We ran DFT-r2SCAN on trigonal cesium hexafluoromanganate(IV) in P3̄m1, No. 164 ((0001) in-plane biaxial strain of +1%) and found that its largest atomic spin magnetic moment is 2.783 μ_B.
When cubic Fe₆Ga₂N in Fm3̄m, No. 225 is calculated with DFT-PBEsol, the largest atomic spin magnetic moment is 1.519 μ_B.
We ran DFT-PBEsol on tetragonal CrPt₂In in P4/mmm, No. 123 and found that its largest atomic spin magnetic moment is 3.482 μ_B.
We ran r²SCANh on CaCoS2O8 in C2/m and found that its largest atomic spin magnetic moment is 2.772 μ_B.
When trigonal Rb₂LiCrI₆ in P3̄m1, No. 164 ((0001) in-plane biaxial strain of -1.5%) is calculated with AM05, the largest atomic spin magnetic moment is 2.985 μ_B.
When cubic Rb₂CoF₆ in Fm3̄m, No. 225 is calculated with DFT-HSE06, the largest atomic spin magnetic moment is 0.932 μ_B.
When wurtz-stannite Cu₂FeSiS₄ (↑↓↑↓ spin order) is calculated with DFT-HSE06, the largest atomic spin magnetic moment is 3.447 μ_B and the total energy with respect to the ferromagnetically initialised state is -0.912 meV per Fe atom. Experimentally, Cu2FeSiS4 (Pmn21) has an ordered moment of 2.9 μB (for Fe, give or take 0.1, at 2 K, by neutron diffraction, on a powder).
We ran mBEEF on rhombohedral La₆IrO₁₂ in R3̄, No. 148 ((0001) in-plane biaxial strain of +3%) and found that its largest atomic spin magnetic moment is 1.589 μ_B.
When cubic CoCu₃ in Pm3̄m, No. 221 (magnetic configuration: parallel) is calculated with AM05, the largest atomic spin magnetic moment is 1.249 μ_B.
When monoclinic Cr₅NiTe₈ in P2/m, No. 10 ((001) in-plane biaxial strain of -0.5%) is calculated with DFT-HSE06 (remark: doubtful), the largest atomic spin magnetic moment is 3.490 μ_B.
When cubic RaSrCaFeS₆ in F4̄3m, No. 216 (antiferromagnetic order between adjacent (111) planes) is calculated with DFT-HSE06, the largest atomic spin magnetic moment is 3.013 μ_B.
We ran rVV10 on C10H24N2NiO6 in C2 (at 1 GPa) and found that its largest atomic spin magnetic moment is 1.599 μ_B.